First-principles data

Cs2PbSnF6 [Fm-3m] | DFT (r2SCAN) | theoretical density 5.36 g/cm3 | energy relative to competing phases 76 meV/atom | crystal binding energy relative to isolated atoms 3.91 eV per atom
La3Ag4Sn4 [Immm] | DFT (r2SCAN) | formation energy from the elements -0.6 eV per atom
Li3MoCl6 [R3m] | r2SCAN+D4 | volume per atom 22 Å³/atom
CdSe2O5 [C2/c] | r2SCAN+rVV10 | formation energy from the elements -1.0 eV per atom [lab value: CdSe2O5 (phase not stated): formation enthalpy = -828 kJ/mol (298.15 K)]
Rb2AlTi2BO8 [P3] | DFT (r2SCAN) | magnetic moment 0.0 μB/atom
MnTiI4 [C2/m] | r2SCAN+U+rVV10 (remark: the magnetic order is undecided) | magnetic moment 0.0 μB/atom
LuVO3 [Pnma] | r2SCAN+U | theoretical density 8.31 g/cm3 | energy relative to competing phases -26 meV/atom
LiTl2 [I4/mmm] | the RPA on formation and cohesion (on PBEsol's orbitals) | atomisation energy per atom within the random phase approximation (RPA) 2.04 eV per atom | random-phase-approximation (RPA) formation energy -0.12 eV per atom
KMnAlO4 [P2/m] | r2SCAN+U | max. atomic moment 2.66 Bohr magnetons | μ_0M_s 0.00 T | energy advantage of parallel spin alignment over the best alternative arrangement -3 meV per magnetic atom
Cs3(OH)3·2H2O [Amm2] | r2SCAN+rVV10 | formation energy from the elements -1.4 eV per atom
LaPS [P2_1/m] | r2SCAN+rVV10 | magnetic moment 0.0 μB/atom
Ag2GeS3 [Cmc2_1] | hybrid DFT (HSE06) | volume per atom 23 Å³/atom [lab value: volume = 22.06 Å³/atom (diffraction)]
MgZn2BeTe4 [Pmn2_1] | hybrid DFT (HSE06) | computed smallest valence-to-conduction band separation at the same k-point 2.71 eV
CrNiRh [P4/mmm] | DFT (r2SCAN) (remark: the magnetic order is undecided) | max. atomic moment 2.78 Bohr magnetons | μ_0M_s 0.51 T | modulus of the electron spin polarization P(E_F) 19 %
Ba2CaUO6 [Fm-3m] | r2SCAN+U | formation energy from the elements -3.4 eV per atom [lab value: Ba2CaUO6 (perovskite type): formation enthalpy = -3295.8 kJ/mol (298.15 K, solution calorimetry)]
Y4MgSe3S4 [Cm] | DFT (r2SCAN) | formation energy from the elements -2.1 eV per atom
MnSi2O5 [C2/c] | r2SCAN+U | volume per atom 10 Å³/atom
Na2CdSe2 [Pnma] | r2SCAN+rVV10 | formation energy from the elements -1.1 eV per atom
Li7Sb3S11 [P1] | DFT (r2SCAN) | computed smallest valence-to-conduction band separation at the same k-point 1.59 eV
HfH2(BH4) [Pban] | r2SCAN+D4 | volume per atom 7 Å³/atom
FeTiNbO6 [Pna2_1] | r2SCAN+U | computed band gap E_g 2.7 eV
Mg4TlAs3 [P4/mmm] | hybrid DFT (HSE06) | computed smallest valence-to-conduction band separation at the same k-point 1.17 eV
ordered Na0.5Li1.5AuBi [Pm] | DFT (r2SCAN) | volume per atom 23 Å³/atom
Nd2PtIn [Fm-3m] | DFT (r2SCAN) (remark: 4f moments left out) | magnetic moment 0.0 μB/atom
Ag2TcI6 [R-3] | r2SCAN+rVV10 | volume per atom 33 Å³/atom
CsTaO2F2 [P4/mmm] | r2SCAN+rVV10 | volume per atom 17 Å³/atom
zeta-diiron nitride | DFT (r2SCAN) | max. atomic moment 2.65 Bohr magnetons | μ_0M_s 0.00 T | modulus of the electron spin polarization P(E_F) 0.0 % | energy advantage of parallel spin alignment over the best alternative arrangement -17 meV per magnetic atom [lab value: ordered moment = 0.06 μB (for Fe, average moment per Fe), saturation moment per atom = 0.033 μB (ζ)]
Ni2MnF8 [P-1] | r2SCAN+rVV10 | magnetic moment 0.3 μB/atom
thallium niobate (TlNbO3) [R-3] | DFT (PBEsol) | theoretical density 6.75 g/cm3
Cs2PbAuF6 [Fm-3m] | DFT (r2SCAN) | volume per atom 20 Å³/atom
LiEuO2 [Pnma] | DFT (r2SCAN) | volume per atom 13 Å³/atom
ordered BaSb0.5As0.5 [P2_12_12_1] | r2SCAN+rVV10 | volume per atom 39 Å³/atom